| Formula | Symmetry | Theory | Result | experimental value |
|---|---|---|---|---|
| Cd2ZnSeTe2 | Imm2 | PET-OMAD-S (machine-learned potential) | shear modulus (Hill average) 16.85 GPa; Young's modulus (Hill average) 45.06 GPa; Poisson's ratio (Hill average) 0.337; longitudinal speed of sound in a polycrystal 3.450 km/s; transverse speed of sound in a polycrystal 1.710 km/s; elastic Debye temperature 183.9 K | - |
| In2GaAlSb4 | P3m1 | HSE06 | shear modulus (Hill average) 27.38 GPa; Young's modulus (Hill average) 69.15 GPa; elastic constant C11 87.34 GPa; elastic constant C12 31.90 GPa; elastic constant C13 23.48 GPa; elastic constant C33 105.3 GPa | - |
| Sc5Co4Pd | P4/mmm | PET-OMat-S (machine-learned potential) | shear modulus (Hill average) 45.05 GPa; Young's modulus (Hill average) 119.0 GPa; elastic constant C11 165.2 GPa; elastic constant C12 70.49 GPa; elastic constant C13 92.22 GPa; elastic constant C33 159.4 GPa | - |
| Cs1 Na2 P2 Rb3 | P3m1 | PBEsol | shear modulus (Hill average) 8.39 GPa; Young's modulus (Hill average) 20.94 GPa; highest zone-centre vibration of the computed cell 171.6 cm⁻¹; energy of mixing from Rb2NaP and Cs2NaP in the P63/mmc structure 3.409 meV/atom; Poisson's ratio (Hill average) 0.248; longitudinal speed of sound in a polycrystal 2.872 km/s | - |
| OsRuSe4 | P21/c | r²SCAN | shear modulus (Hill average) 110.3 GPa; Young's modulus (Hill average) 269.4 GPa; highest zone-centre vibration of the computed cell 272.1 cm⁻¹; energy of mixing from RuSe2 and OsSe2 in the Pa-3 structure -1.256 meV/atom; Poisson's ratio (Hill average) 0.221; longitudinal speed of sound in a polycrystal 5.711 km/s | - |
| Hf1 Mg1 O4 Zn1 | Imma | PBEsol | shear modulus (Hill average) 72.40 GPa; Young's modulus (Hill average) 187.2 GPa; Poisson's ratio (Hill average) 0.293; longitudinal speed of sound in a polycrystal 6.025 km/s; transverse speed of sound in a polycrystal 3.262 km/s | - |
| As1 P3 Pd2 Rb4 | Pm | MACE-MPA-0 (machine-learned potential) | shear modulus (Hill average) 11.19 GPa; Young's modulus (Hill average) 29.20 GPa; highest zone-centre vibration of the computed cell 423.6 cm⁻¹; energy of mixing from Rb2PdP2 and Rb2PdAs2 in the Cmcm structure -2.198 meV/atom; Poisson's ratio (Hill average) 0.304; longitudinal speed of sound in a polycrystal 3.175 km/s | - |
| C1 Nb1 Ru1 V1 | P-6m2 | PET-OMAD-S (machine-learned potential) | shear modulus (Hill average) 83.19 GPa; Young's modulus (Hill average) 224.7 GPa; elastic constant C11 408.8 GPa; elastic constant C12 157.0 GPa; elastic constant C13 169.4 GPa; elastic constant C33 442.9 GPa | - |
| Ag1 Ba1 Bi1 S3 | P2<sub>1</sub>/m | PBEsol | shear modulus (Hill average) 24.79 GPa; Young's modulus (Hill average) 63.40 GPa; Poisson's ratio (Hill average) 0.279; longitudinal speed of sound in a polycrystal 3.671 km/s; transverse speed of sound in a polycrystal 2.032 km/s | - |
| Ag1 As2 In3 Se2 | P-4m2 | r²SCAN | shear modulus (Hill average) 19.63 GPa; Young's modulus (Hill average) 52.52 GPa; elastic constant C11 89.23 GPa; elastic constant C12 28.85 GPa; elastic constant C13 44.92 GPa; elastic constant C33 70.36 GPa | - |
| InBiSe2 | R3m | r²SCAN | shear modulus (Hill average) 11.68 GPa; Young's modulus (Hill average) 30.15 GPa; elastic constant C11 54.28 GPa; elastic constant C12 21.54 GPa; elastic constant C13 14.15 GPa | - |
| Hg4 S2 Se1 Te1 | I-42m | MACE-MPA-0 (machine-learned potential) | shear modulus (Hill average) 12.57 GPa; Young's modulus (Hill average) 34.20 GPa; elastic constant C11 49.37 GPa; elastic constant C12 35.49 GPa; elastic constant C13 36.23 GPa; elastic constant C33 53.53 GPa | - |
| Ga5 P4 Sb1 | R3m | PET-OMat-S (machine-learned potential) | shear modulus (Hill average) 40.09 GPa; Young's modulus (Hill average) 99.72 GPa; elastic constant C11 120.0 GPa; elastic constant C12 37.15 GPa; elastic constant C13 32.51 GPa; elastic constant C33 139.9 GPa | - |
| Mo1 Nb1 Ru4 Ti2 | P4/mmm | MACE-MPA-0 (machine-learned potential) | shear modulus (Hill average) 38.90 GPa; Young's modulus (Hill average) 110.3 GPa; elastic constant C11 287.2 GPa; elastic constant C12 167.7 GPa; elastic constant C13 216.0 GPa; elastic constant C33 235.7 GPa | - |
| Cs1 Rb1 S4 Y2 | P-6m2 | PET-OMAD-S (machine-learned potential) | shear modulus (Hill average) 27.98 GPa; Young's modulus (Hill average) 69.36 GPa; elastic constant C11 81.10 GPa; elastic constant C12 25.51 GPa; elastic constant C13 25.53 GPa; elastic constant C33 83.59 GPa | - |
| Br2 Cl4 Cs2 Sn1 | C2/m | vdW-DF2 | shear modulus (Hill average) 6.12 GPa; Young's modulus (Hill average) 16.23 GPa; Poisson's ratio (Hill average) 0.325; longitudinal speed of sound in a polycrystal 2.538 km/s; transverse speed of sound in a polycrystal 1.292 km/s | - |
| Sr3BeN2O | P4/mmm | PET-OMAD-S (machine-learned potential) | shear modulus (Hill average) 37.02 GPa; Young's modulus (Hill average) 95.63 GPa; elastic constant C11 140.6 GPa; elastic constant C12 38.55 GPa; elastic constant C13 40.77 GPa; elastic constant C33 169.8 GPa | - |
| Pt1 V4 | R-3m | PET-OMat-S (machine-learned potential) | shear modulus (Hill average) 70.93 GPa; Young's modulus (Hill average) 190.5 GPa; elastic constant C11 286.9 GPa; elastic constant C12 179.3 GPa; elastic constant C13 146.5 GPa; elastic constant C33 303.5 GPa | - |
| Mo1 N3 V2 | R32 | PET-MAD-S 1.6 (machine-learned potential) | shear modulus (Hill average) 223.9 GPa; Young's modulus (Hill average) 535.2 GPa; elastic constant C11 559.7 GPa; elastic constant C12 168.8 GPa; elastic constant C13 111.0 GPa; elastic constant C33 738.2 GPa | - |
| B20 cobalt monosilicide | - | r²SCAN | shear modulus (Hill average) 133.1 GPa; Young's modulus (Hill average) 338.0 GPa; elastic constant C11 417.0 GPa; elastic constant C12 157.9 GPa; elastic constant C44 135.6 GPa; Poisson's ratio (Hill average) 0.269 | C11 = 345.3 GPa (single crystal, 300 K), C12 = 131.3 GPa (single crystal, 300 K), C44 = 115.9 GPa (single crystal, 300 K) |
| ZrAgSn | I4mm | MACE-MPA-0 (machine-learned potential) | shear modulus (Hill average) 19.99 GPa; Young's modulus (Hill average) 55.42 GPa; elastic constant C11 104.0 GPa; elastic constant C12 58.71 GPa; elastic constant C13 77.81 GPa; elastic constant C33 96.59 GPa | - |
| Mg1 Se3 Zn2 | P-3m1 | MACE-MPA-0 (machine-learned potential) | shear modulus (Hill average) 35.35 GPa; Young's modulus (Hill average) 90.39 GPa; elastic constant C11 117.8 GPa; elastic constant C12 45.49 GPa; elastic constant C13 41.41 GPa; elastic constant C33 119.5 GPa | - |
| Ir7 Mo1 | Fm-3m | SevenNet-0 (machine-learned potential) | shear modulus (Hill average) 80.54 GPa; Young's modulus (Hill average) 223.0 GPa; elastic constant C11 385.4 GPa; elastic constant C12 290.2 GPa; elastic constant C44 114.6 GPa; Poisson's ratio (Hill average) 0.385 | - |
| Bi1 La1 Na2 S4 | P2/m | SevenNet-l3i5 (machine-learned potential) | shear modulus (Hill average) 19.65 GPa; Young's modulus (Hill average) 50.36 GPa; Poisson's ratio (Hill average) 0.281; longitudinal speed of sound in a polycrystal 3.877 km/s; transverse speed of sound in a polycrystal 2.138 km/s; elastic Debye temperature 241.9 K | - |